We ran PBEsol on ordered Mg₀.₇₅Zn₀.₂₅Se in #166 and found that its formation energy is -1.0 eV per atom.
When Pt₃Pd₃Sb₂ in #119 is calculated with PBEsol, the formation energy is -0.3 eV per atom.
We ran PET-OMat-S (machine-learned potential) on ordered Hf₀.₂₅Zr₀.₇₅O₂ in #38 (+3.6% [001]/[010] shear strain) and found that its energy relative to the unstrained cell is 0.696 meV/atom and its shear stress is 0.533 GPa.
When KLaZr₂O₆ in #121 (external pressure of 1.5 GPa) is calculated with LDA, the change in volume is -0.833 %.
We ran LDA on ordered GeZr₀.₅Hf₀.₅O₃ in #123 (at the lattice parameters of Ge₂ZrTiO₆) and found that its calculated band gap is 1.6 eV.
When ZrOS in F-43m is calculated with PBE, the density is 4.812 g/cm³, the mean distance to the nearest neighbour is 2.499 Å, the lattice constant a is 5.771 Å and the mean distance from the Zr site to its 8 nearest neighbours is 2.499 Å. Experimentally, ZrOS (phase not stated) has a density of 4.87 g/cm³.
We ran SevenNet-l3i5 (machine-learned potential) on LaGaO₃ in #74 and found that its volume is 12 Å³ per atom. In experiments on LaGaO3 (Pnma), the volume is 11.78 Å³/atom (diffraction).
When ordered Sn₁.₅Ge₀.₅C in #119 is calculated with PBEsol, the volume is 20 Å³ per atom.
When ordered Cd₀.₅Hg₀.₂₅Zn₀.₂₅S in #156 is calculated with PBE, the calculated smallest direct gap is 0.568 eV.
When CaI₂ in #58 (+0.8% uniaxial deformation along [010]) is calculated with LDA, the energy relative to the unstrained cell is 0.128 meV/atom and the uniaxial stress, positive in tension is 0.143 GPa.
When eskolaite (Cr₂O₃) (+1% biaxial strain parallel to (0001), zero out-of-plane strain) is calculated with PBEsol, the net magnetic moment is 0.0 μB per atom.
We ran MACE-MPA-0 (machine-learned potential) on cinnabar-type HgSe in P3121 (+4.5% biaxial strain in the (10-10) plane) and found that its volume is 30 Å³ per atom. In the lab, unstrained HgSe (F-43m) shows a volume of 27.98 Å³/atom (diffraction).
We ran AM05 on monoclinic HfO2 in P21/c and found that its volume is 11 Å³ per atom. Experiment gives HfO2 (P21/c) a volume of 11.53 Å³/atom (diffraction).
We ran MACE-MPA-0 (machine-learned potential) on CSi₃O₈ in #65 (remark: without LO-TO splitting) and found that its highest zone-center phonon frequency is 937 cm⁻¹.
When ordered Cd₀.₆Hg₀.₄S₀.₄Te₀.₆ in #8 ((001) in-plane biaxial strain of +1.5%) is calculated with Stillinger-Weber (force field), the energy relative to the unstrained cell is 2.965 meV/atom and the mean in-plane stress, positive in tension is 1.047 GPa.
We ran B3LYP on Na2La2Si3O10 in I4/mmm and found that its calculated band gap is 4.8 eV.